| formula | symmetry | system | method | remark | result | lab value |
|---|---|---|---|---|---|---|
| KAlO2 | Pna21 | - | AM05 | - | mean atomic volume 15 A^3/atom | KAlO2 (Pbca): volume 14.35 Å³/atom (300 K, diffraction) |
| Rb2KInBr4 | P2/m | - | r2SCAN | without LO-TO splitting | highest optical phonon frequency at Γ 119 1/cm | - |
| ordered GeS₀.₅Se₁.₅ | Cm, monoclinic | (001)-plane biaxial strain: -2.4% | r2SCAN+D3(BJ) | - | a-axis lattice constant 10.75 Å; lattice parameter b 5.916 Å; c lattice constant 6.197 Å; mass density 4.188 g/cc; nearest-neighbor distance averaged over all atoms 2.293 Å; shortest Ge–X distance (X in the first shell) 2.231 Å | - |
| Cu₂Ti | P6/mmm, hexagonal | - | HSE06 | - | formation energy per atom 0.0 eV/atom | - |
| GePtS₂Se | C2/m, monoclinic | - | rVV10 | without LO-TO splitting | highest optical phonon frequency at Γ 380 1/cm | - |
| HNaRb₂Te | P4/mmm, tetragonal | - | PBEsol | - | mean atomic volume 30 A^3/atom | - |
| rutile HfO2 | P42/mnm | +1% biaxial strain in the (001) plane | TM | - | mean atomic volume 13 A^3/atom | unstrained HfO2 (P21/c): volume 11.53 Å³/atom (diffraction) |
| AsBi₂Ga₃ | P3m1, trigonal | - | r2SCAN | - | mean atomic volume 29 A^3/atom | - |
| YFe2Al2C | P4/mmm | - | PBEsol+DMFT | - | largest long-lived d-shell local moment in the paramagnetic state 0.304 μ_B; max. d-shell μ_inst 1.712 μ_B; ratio of the quasiparticle effective mass to the band mass 1.325 | - |
| PSbSiZn | Cc, monoclinic | - | r2SCAN | without LO-TO splitting | highest optical phonon frequency at Γ 457 1/cm | - |
| CsNaS | R3̄m, rhombohedral | - | PBEsol | doubtful | orientationally averaged effective hole mass (harmonic average) 5.069 m₀ | - |
| MoPt2-type Pt₂V | - | (001)-plane biaxial strain: +2% | mBEEF | - | average DOS within approximately ±0.2 eV of the Fermi level 0.684 states/eV per atom; avg. Fermi velocity vF 4.683 10⁵ m/s; E_strained − E_unstrained 17.88 meV per atom; mean in-plane stress σ∥ (positive = tensile) 9.467 GPa | - |